compound; symmetry; theory; remark; result; expt.
double perovskite Cs2NaFeCl6; Fm-3m; r2SCAN+U+rVV10, harmonic; without LO-TO splitting; top optical phonon 297 cm⁻¹; highest zone-centre phonon = 299.7 cm⁻¹ (single crystal, 110 K, polarised Raman scattering)
antifluorite Mg2Sn; Fm-3m; optB88-vdW; -; bulk modulus 42 GPa; bulk modulus = 41.3 GPa (single crystal, from measured single-crystal elastic constants)
B-type Sm2O3; -; revPBE+D3; 4f levels left out; calculated band gap 3.87 eV; Sm2O3 (B-form, C2/m): optical gap = 5.04 eV (film, 298 K, UV absorption edge)
rutile-type RuO2; -; optB86b-vdW; -; net moment 0.00 μB per atom; -